orthorhombic Co4HfZrSi4 [#65] (+1.8% shear, axes [010] and [100]) was studied in PW91, where its theoretical band gap equals 0.00 eV. trigonal Ge2Sc2Te5 [#164] was studied in DFT (LDA), where its mean electron effective mass equals 0.51 m_e. Within PET-OMAD-S (machine-learned potential), trigonal PdCu7In4 [#164] (-0.5% strain applied along the [11-20] axis) is found to have a volume of 14.8 Å³/atom. Within DFT-PBEsol, orthorhombic Ti2TaVSi4 [#47] is found to have a bulk modulus of 162 GPa. NiFe2Co [P-6m2] was studied in DFT-PBE, where its Drude plasma energy (along c) equals 5.044 eV, its resistivity times mean free path, ρλ (mean over directions) equals 7.064 10⁻¹⁶ Ω m², its resistivity times mean free path, ρλ (in the basal plane) equals 6.470 10⁻¹⁶ Ω m² and its resistivity times mean free path, ρλ (along c) equals 8.651 10⁻¹⁶ Ω m². rhombohedral Ca3RhFeO6 [#167] was studied in DFT-r2SCAN, where its largest spin moment on one atom equals 4.010 μB. monoclinic Ge2SiN4 [#6] (+3.6% shear, axes [001] and [010]) was studied in AM05 (remark: doubtful), where its hole mass (harmonic mean over directions) equals 5.958 m_e. rhombohedral CdSnO3 [#155] was studied in SevenNet-l3i5 (machine-learned potential), where its volume equals 13.5 Å³/atom. orthorhombic Co2Ni5 [#71] was studied in DFT-PBEsol, where its net magnetic moment equals 0.91 μB/atom. Within DFT (LDA), tetragonal NdAlGe [#109] (under biaxial strain of +1.2% in the (001) plane) is found to have a density of states within about 0.2 eV of the Fermi level of 4.163 states/eV per atom, a spin polarisation near the Fermi level of 92.40 %, a largest spin moment on one atom of 3.092 μB, an energy relative to the unstrained cell of 3.211 meV/atom and a mean in-plane stress, positive in tension of 1.447 GPa. Experiment gives unstrained NdAlGe (noncentrosymmetric tetragonal I4_1md, I41md) an ordered moment of 3 μB (single crystal, for Nd, 1.5 K, neutron diffraction refinement). LuPd2 [I4/mmm] was studied in PET-OMat-S (machine-learned potential), where its shear modulus (Hill average) equals 24.71 GPa, its Young's modulus (Hill average) equals 68.96 GPa, its elastic constant C11 equals 118.4 GPa, its elastic constant C12 equals 107.2 GPa, its elastic constant C13 equals 93.86 GPa and its elastic constant C33 equals 168.0 GPa. monoclinic MgHfSi2O7 [#5] (under biaxial strain of +2.4% in the (010) plane) was studied in r²SCAN+D3(BJ)-ATM, where its hole mass (harmonic mean over directions) equals 2.344 m_e, its energy relative to the unstrained cell equals 10.79 meV/atom and its mean in-plane stress, positive in tension equals 6.214 GPa. Within AM05, antifluorite Li2S is found to have a volume of 15.4 Å³/atom. When Li2S (Fm-3m) is measured, the volume is 15.62 Å³/atom (diffraction). Within MACE-MPA-0 (machine-learned potential), cubic Cr3AlN [#221] is found to have a shear modulus (Hill average) of 71.16 GPa, a Young's modulus (Hill average) of 192.5 GPa, an elastic constant C11 of 368.5 GPa, an elastic constant C12 of 141.9 GPa, an elastic constant C44 of 51.65 GPa and a Poisson's ratio (Hill average) of 0.352. tetragonal Mg2SnSiN4 [#82] was studied in DFT (LDA), where its static dielectric constant equals 9.1. CaAl2SnO6 [R32] was studied in revPBE+D3(BJ), where its theoretical band gap equals 1.28 eV.